- Hf3MnN (Cmcm), (110) surface, 9.3 Å film: HISS magnetization M 0.57 μ_B/atom
- Al5Ru6Mo (#71), (001) surface plane, 19.0 Å thick: r2SCAN surface energy per unit area 2.40 J/m^2
- Ni5AgTe8 (#119), neutral nickel-site vacancy (6-fold site), 28 atoms/cell: LDA average DOS within approximately ±0.4 eV of the Fermi level 0.638 states/eV per atom
- ZrYN2 (#166), (10-10) surface plane, 9.5 Å thick: HSE06 calculated energy gap 0.00 eV
- PtTi2Zr3 (#65): r2SCAN ρ 8.025 g/cm3, mean nearest-neighbour (NN) spacing 2.892 Å, a-axis length 4.524 Å, unit cell dimension b 14.46 Å, unit-cell edge length c 3.570 Å, average distance from Ti to its 14 nearest neighbors 3.131 Å
- BeNi2Si (P4/mmm), neutral Si vacancy, 32-atom cell, from the pure elements: r2SCAN ΔEf 0.88 eV
- B20 NiSi (P213): PBEsol+SOC average DOS within approximately ±0.4 eV of the Fermi level 0.348 states/eV per atom
- MgCd2Zn5O8 (Pm): r²SCAN+D3(BJ)-ATM calculated largest energy gap near the Fermi level 0.743 eV, calculated HOMO-LUMO gap 0.743 eV
- MgHfTiAg (Cmm2): r2SCAN average DOS within approximately ±0.4 eV of the Fermi level 0.597 states/eV per atom, modulus of rigidity (Hill average) 48.09 GPa, Young's modulus (Voigt–Reuss–Hill average) 121.9 GPa, Poisson's ratio (Hill) 0.267, longitudinal acoustic velocity (polycrystalline average) 4.431 km s⁻¹, polycrystalline shear wave velocity 2.498 km s⁻¹
- Rh2Mo (#62): PBEsol bulk modulus B0 300 GPa
- A15 AuV3, arsenic on the gold site, substituted fraction x = 1/8: MS-PBEl (remark: doubtful: it includes the strain energy of another functional's geometry) ΔE_sub -1.64 eV
- MoKPO5Cl (#129), (100) surface plane, 12.9 Å thick: r2SCAN surface energy per unit area 0.44 J/m^2
- InKS (#63), (001) surface plane, 12.0 Å thick: r2SCAN mean nearest-neighbour (NN) spacing 2.776 Å, film thickness (nucleus to nucleus) 9.387 Å, min. internuclear distance 2.598 Å
- MgInBi (F-43m): PBEsol formation energy from the elements -0.08 eV per atom
- FeTiSi (#62): HSE06 (remark: doubtful) calculated energy gap 0.32 eV
- Ga2Ni4YLa (#187), copper on the nickel site (next to 3 Ga, 1 La, 3 Ni and 3 Y), substituted fraction x = 1/16: LDA (remark: doubtful: it includes the strain energy of another functional's geometry) ΔE_sub 0.30 eV
- Li3LuBr6 (C2), neutral Li vacancy (site 3 of 3), 30-atom cell, from the pure elements: optB88-vdW (remark: doubtful: it includes the strain energy of another functional's geometry) ΔEf 4.15 eV
- Ga2Li2S2TeSe (#1): r2SCAN atomic volume 23.1 Å3/atom
- BaRh2Zn2 (I4/mmm), neutral Rh interstitial, 25-atom cell: r2SCAN average DOS within approximately ±0.4 eV of the Fermi level 0.470 states/eV per atom
- Bi2Ca15Sr3Te16 (#12), dopant pair: middle: PBEsol pairwise interaction energy ΔE_int (positive = repulsive) -0.179 eV
- TiZr4HfN6 (#6), carbon on the nitrogen site (next to 2 Ti and 4 Zr), substituted fraction x = 1/12: r²SCAN+D3(BJ) ΔE_sub 1.53 eV
- Sn2Ni3 (#166), (10-11) surface plane, 17.6 Å thick: HSE06 (remark: doubtful: it includes the strain energy of another functional's geometry) surface energy per unit area 1.29 J/m^2
- BiCu2O4 (#15): vdW-DF-cx average DOS within approximately ±0.4 eV of the Fermi level 0.473 states/eV per atom, max. atomic spin moment ms 0.002 μB
- Al8CuCoRu6 (#123), iron on the cobalt site, substituted fraction x = 1/4: MACE-MPA-0 (machine-learned potential) ΔE_sub 0.49 eV
- AuBa3 (#166), (11-20) surface plane, 11.5 Å thick: LDA workfunction 1.53 eV
- Rb2Ti6O13 (C2/m), neutral Ti vacancy (site 2 of 3), 42-atom cell: r2SCAN mean outward NN displacement Δr around the defect 0.042 Å, maximum atomic displacement in the host lattice 0.763 Å
- CdZn4S2Te3 (Cm), neutral Zn vacancy (site 1 of 4), 30-atom cell: r2SCAN mean outward NN displacement Δr around the defect 0.142 Å, maximum atomic displacement in the host lattice 0.290 Å
- AlGa2As3 (#9), tellurium on the arsenic site (site 3 of 3), substituted fraction x = 1/24: WC (remark: doubtful: it includes the strain energy of another functional's geometry) ΔE_sub 0.86 eV
- Mo8Ti2Ge3Si3 (#1), neutral titanium-on-germanium antisite defect (next to 2 Ge and 8 Mo), relative to the pure elements, supercell of 32 atoms: PET-OMat-S (machine-learned potential) ΔEf 0.69 eV
- thortveitite-type V2Mn2O7: HSE06 atomic volume 12.9 Å3/atom [experiment: volume 12.85 Å³/atom (diffraction)]
- Ni2Co (#141): r2SCAN a-axis length 3.523 Å, unit-cell edge length c 20.50 Å, ρ 9.203 g/cm3, mean nearest-neighbour (NN) spacing 2.429 Å, min. internuclear distance 2.407 Å
- Al2Ru3Ti (#65), (010) surface plane, 19.0 Å thick: PBEsol surface energy per unit area 2.45 J/m^2